Calculated properties

EuF3 in Pnma | AM05 | theoretical energy gap 0.00 eV
CdTl$_4$I$_6$ in #128 | PBE+D3 | E$_f$ -0.63 eV/atom
alpha-MoSi$_2$ in #139 | BEEF-vdW | rigidity modulus μ of the isotropic aggregate 183 GPa | effective isotropic Young modulus Y 424 GPa | isotropic Poisson's ratio 0.159 | stiffness matrix element C11 395 GPa | stiffness matrix element C12 113 GPa | stiffness matrix element C13 87.7 GPa [measured: shear modulus = 166.5 GPa (tetragonal, sample density 6.041 g/cm3, about 97% dense), Young's modulus = 440 GPa (at room temperature), Poisson's ratio = 0.15 (single crystal, ultrasonic pulse echo at room temperature), C11 = 410 GPa (C11b, single crystal, 0 K values), C12 = 115 GPa (C11b, single crystal, 0 K values), C13 = 83.8 GPa]
BiSeI in #62 | HSEsol | E$_f$ -0.46 eV/atom [measured: formation enthalpy = -27.2 kcal/mol, or -0.393 eV/atom (vapour pressure measurement)]